According to EAM (force field), tetragonal FeCo8 (space group #139) (under uniaxial strain of +1% in the [100] direction) has a volume of 11.2 Å³/atom. According to HSEsol, AlGa3Sn4S4 (space group Pm) (at 3 GPa) (remark: doubtful: the cells may differ in a second way, such as a distortion that only some of them made, so their differences needn't come from the stated change) has a density of states within about 0.4 eV of the Fermi level of 0.221 states/eV per atom. According to r2SCAN, Cd8S5SeTe2 (space group P2/m) has a density of states within about 0.4 eV of the Fermi level of 0.142 states/eV per atom. According to HSE06, delafossite InAgO2 (space group R-3m) has a volume of 14.9 Å³/atom. When it is measured, the volume is 14.63 Å³/atom (diffraction). At the r2SCAN level, orthorhombic ZnNi5 (space group #65) (remark: doubtful) shows a formation energy of -0.07 eV/atom. According to r2SCAN, trigonal Fe2Co3Ga (space group #164) (+3% biaxial (0001) strain at constant perpendicular cell length) has a magnetic moment of 1.67 μB/atom. At the PBEsol level, tetragonal Nb2Cu (space group #140) (in the unit cell of Nb2Pt) shows a reflectance at 589 nm of 57.40 %, a refractive index at 589 nm of 3.136, an extinction coefficient at 589 nm of 3.513, a refractive index at 193 nm of 1.191 and an extinction coefficient at 193 nm of 1.772. At the PBEsol level, tetragonal barium chromate (space group #88) (5 GPa) shows a hole mass (harmonic mean over directions) of 2.037 m_e.